DFT results

Calculations on zinc-blende GaP (space group F-43m, No. 216) with vdW-DF-cx yield a heat of formation of -0.4 eV/atom. Experiment gives it a formation enthalpy of -100 kJ/mol (298 K, thermochemical tables). With DFT (PBEsol), we obtain for half-Heusler LiZnN a heat of formation of -0.3 eV/atom. In experiments on it, the formation enthalpy is -137 kJ/mol (powder, high-temperature oxide melt drop solution calorimetry). With revTPSS, we obtain for strontiofluorite (SrF2) a heat of formation of -3.9 eV/atom. Experimentally, it has a formation enthalpy of -289 kcal/mol (298 K). With PBE0, we obtain for tetragonal HgF (space group I4/mmm, No. 139) a heat of formation of -1.3 eV/atom. Experiment gives it a formation enthalpy of -485 kJ/mol for Hg2F2 (298 K). Calculations on molybdite (MoO3) with HSE06+D3 (remark: D3 may have made this false) yield a heat of formation of -1.8 eV/atom. In the lab, it shows a formation enthalpy of -745.2 kJ/mol, or -1.931 eV/atom (molybdite, 298 K). With AM05, we obtain for B11 TiAg (space group P4/nmm, No. 129) a heat of formation of -0.1 eV/atom. Measurements on TiAg (P4/nmm) find a formation enthalpy of -3.199 kJ/mol, or -0.01658 eV/atom (powder, direct synthesis calorimetry). Calculations on δ-NbNi3 with HSEsol yield a heat of formation of -0.3 eV/atom. Experimentally, NbNi3 (Pmmn) has a formation enthalpy of -127.2 kJ/mol (powder, calorimetry). Calculations on thiospinel CuRh2S4 with PBE0 yield a heat of formation of -0.6 eV/atom. Calculations on rhombohedral Tl2O (space group R-3m, No. 166) with PET-OMATPES (a learned potential that was trained on r²SCAN), at its own relaxed structure and not DFT's yield a heat of formation of -0.7 eV/atom. In experiments on it, the formation enthalpy is -179 kJ/mol (298 K). With vdW-DF-cx, we obtain for cubic Li2Pt3B (space group P4332, No. 212) a heat of formation of -0.5 eV/atom. With BEEF-vdW, we obtain for monoclinic NaAsS2 (space group P21/c, No. 14) a heat of formation of -0.7 eV/atom. With r2SCAN meta-GGA, we obtain for Fe2P-type Pt2Ge (space group P-62m) a heat of formation of -0.4 eV/atom. Calculations on europium iron garnet (Eu3Fe5O12) with r2SCAN meta-GGA yield a heat of formation of -2.3 eV/atom. With DFT (PBE), we obtain for β-MgMoO4 (space group C2/m) a heat of formation of -2.3 eV/atom. When MgMoO4 (C2/m) is measured, the formation enthalpy is -1400.1 kJ/mol (298 K). Calculations on monoclinic LuCd4O(BO3)3 (space group Cm, No. 8) with HSE06 hybrid DFT yield a heat of formation of -2.1 eV/atom. Calculations on tetragonal ZnBr2 (space group I41/acd, No. 142) with HSE06+D3 yield a heat of formation of -1.0 eV/atom. Experiment gives ZnBr2 (I41/acd) a formation enthalpy of -330 kJ/mol (tetragonal). With HSEsol, we obtain for tetragonal Cu2CoSnS4 (space group I-42m, No. 121) a heat of formation of -0.6 eV/atom. With rev-vdW-DF2, we obtain for Zn2In2S5 (space group R3m) a heat of formation of -0.6 eV/atom. With PBE+D3, we obtain for parascandolaite (KMgF3) a heat of formation of -3.3 eV/atom. Calculations on α-MnMoO4 (space group C2/m, No. 12) with r2SCAN meta-GGA yield a heat of formation of -2.1 eV/atom. Experimentally, it has a formation enthalpy of -284.8 kcal/mol, or -2.058 eV/atom (298 K, solution calorimetry). Calculations on orthorhombic perovskite TbScO3 with MS2 yield a heat of formation of -3.7 eV/atom. With r²SCAN+rVV10, corrected for spin-orbit coupling, we obtain for Ta4AlC3 (space group P63/mmc) a heat of formation of -0.7 eV/atom. Calculations on α-Ti3SiC2 with HSE06+D3 yield a heat of formation of -1.0 eV/atom. Calculations on WOF4 (space group P-1) with HSE06+D3 (remark: D3 may have made this false) yield a heat of formation of -2.6 eV/atom. Experiment gives WOF4 (C2/m) a formation enthalpy of -1407 kJ/mol (298 K). Calculations on monoclinic Bi2Hg3S2Cl8 (space group C2/m, No. 12) with revTPSS yield a heat of formation of -0.7 eV/atom. With r²SCAN-L, we obtain for B33 ZrNi (space group Cmcm) a heat of formation of -0.5 eV/atom. In the lab, it shows a formation enthalpy of -101 kJ/mol (298 K, direct synthesis calorimetry). With SCAN, we obtain for Mg3Sb2 (space group P-3m1) a heat of formation of -0.4 eV/atom. Measurements on Mg3Sb2 (P-3m1) find a formation enthalpy of -68 kcal/mol. Calculations on hexagonal Yb2Ni12P7 (space group P-6, No. 174) with rVV10 yield a heat of formation of -0.6 eV/atom. Calculations on ferruccite (NaBF4) (space group Cmcm, No. 63) with DFT (PBEsol) yield a heat of formation of -3.0 eV/atom. Experimentally, it has a formation enthalpy of -1844.7 kJ/mol (298 K). Calculations on monoclinic CdP4 (space group P21/c, No. 14) with MS2 yield a heat of formation of -0.1 eV/atom. With r²SCAN+rVV10, we obtain for AlB2-type UB2 a heat of formation of -0.6 eV/atom. Experiment gives it a formation enthalpy of -0.567 eV/atom (hexagonal). Calculations on orthorhombic BaMnF4 (space group Cmc21, No. 36) with PBE+D3 yield a heat of formation of -3.1 eV/atom.